crystal	space group	method	theoretical E_g [eV]	experiment
AuCaAs	P-62m, No. 189	DFT (r2SCAN)	0.00	-
molybdenum trioxide	I4mm, No. 107	r2SCAN+D4	0.20	MoO3 (orthorhombic layer structure, Pbnm, Pnma): band gap 3.05 eV (298 K)
RhCoCu2O4	P2/m, No. 10	DFT (r2SCAN)	0.89	-
MoNb2O7	I-4m2, No. 119	DFT (r2SCAN)	0.00	-
Ca2NaSiN3	C2/m, No. 12	DFT (r2SCAN)	2.90	-
Ni2Th2La	R-3m, No. 166	DFT (r2SCAN)	0.00	-
yttrium niobate	I4_1/amd, No. 141	hybrid DFT (HSE06)	5.77	YNbO4 (C2/c): optical gap 4.4 eV (at an unstated temperature, from Tauc plots of transmittance, on a single crystal)
CuKTe	P6_3/mmc, No. 194	hybrid DFT (HSE06)	1.74	-
RhSc3O6	R3, No. 146	hybrid DFT (HSE06)	3.86	-
Rb2CdCr2O8·2H2O	P-1, No. 2	DD-r2SCANH with spin-orbit coupling	5.94	-
Pa3LiS8	Amm2, No. 38	HSE06 with spin-orbit coupling	1.74	-
CsNi2Sb2	C2/m	DFT (r2SCAN)	0.00	-
kesterite SnZnNa2S4	-	DD-r2SCANH with spin-orbit coupling	3.97	band gap 3.1 eV (tetragonal)
TiSiSe4	Cmcm, No. 63	hybrid DFT (HSE06)	0.00	-
TiSnO3	P-31m	r2SCAN+rVV10	2.11	TiSnO3 (R-3): band gap 1.82 eV (powder, diffuse reflectance)
SnLa2S4	Cc, No. 9	r2SCAN+rVV10	1.68	-